DFT results

Ag$_7$Pb$_3$ in C2/m, pressure: 2.5 GPa by EAM (force field) => volume 20.3 Å³/atom
CaTiF$_5$ in C2/c by r²SCAN+D3(BJ) => volume 14.8 Å³/atom; vs lab value: volume 14.94 Å³/atom (293 K, diffraction)
TiGe$_3$ in Cmcm by PBEsol => volume 16.4 Å³/atom
NbRu$_4$Al$_3$ in Cmmm, ε$_{biax}$ = +0.8% in the (100) plane by PBEsol => volume 13.9 Å³/atom
RuCu$_3$Al$_3$ in R3m, uniaxial [11$\bar{2}$0] strain of +1% by HISS => volume 13.7 Å³/atom
Ta$_5$W$_3$ in R32, uniaxial [0001] strain of -1% by r²SCAN => volume 17.6 Å³/atom
NOBr in Pnma by HSE06+D3(BJ) => volume 21.1 Å³/atom
Zr8Ru3Zn in P4/mmm by BEEF-vdW => volume 19.7 Å³/atom
PdAl2 in Fm-3m, -1.5% biaxial strain in the (110) plane by LDA => volume 16.4 Å³/atom
Y$_3$Zn$_2$Ga in P$\bar{3}$m1, ε$_{biax}$ = +0.8% in the (0001) plane by PBEsol => volume 22.2 Å³/atom
Ga$_2$Al$_2$N$_3$P in R3m, ε$_{biax}$ = -1% in the (0001) plane by r²SCAN => volume 12.6 Å³/atom
CoP$_2$O$_6$ in P$\bar{3}$1m by optPBE-vdW (remark: not the ground state) => volume 8.9 Å³/atom; vs lab value: CoP2O6 (C2/c): volume 11.84 Å³/atom (diffraction)
ZrAu$_2$Al in P6$_3$/mmc, ε$_{biax}$ = -0.8% in the (0001) plane by r²SCAN => volume 18.3 Å³/atom
Co$_4$CuSe$_8$ in F$\bar{4}$3m by PBEsol => volume 17.9 Å³/atom
1T-HfSe$_2$ in P$\bar{3}$m1 by rev-vdW-DF2 => volume 24.8 Å³/atom
Mn$_2$Co$_5$Pt in P4mm, ε$_{biax}$ = +3% in the (110) plane by PBEsol => volume 12.0 Å³/atom
MnPb4 in Fmmm, +2% biaxial strain in the (001) plane by r²SCAN (remark: not the ground state) => volume 30.7 Å³/atom
hexagonal ZrO in P$\bar{6}$2m, pressure: 5 GPa by CHGNet 0.3.0 (machine-learned potential) => volume 12.8 Å³/atom; vs lab value: ZrO (Fm-3m) at ambient pressure: volume 12.33 Å³/atom (diffraction)
SiO2 in P212121, -1% biaxial strain in the (001) plane by MACE-MPA-0 (machine-learned potential) => volume 15.2 Å³/atom; vs lab value: unstrained SiO2 (P212121): volume 15.57 Å³/atom (diffraction)
A-type Sc$_2$O$_3$ by PBEsol => volume 10.9 Å³/atom; vs lab value: Sc2O3 (Ia-3): volume 11.80 Å³/atom (diffraction)
N$_3$Br in Cmc2$_1$, pressure: 4 GPa by HSE06+D3 => volume 15.4 Å³/atom
Cd2STe in Pmc21 by HSE06 => volume 30.1 Å³/atom
Nb$_7$C$_2$N$_5$ in Immm, ordered, space group Immm, 29% unlike pairs by PBEsol => volume 10.7 Å³/atom
CaRuCuSi$_2$ in I$\bar{4}$m2, ε$_{biax}$ = -1% in the (001) plane by PBEsol => volume 15.9 Å³/atom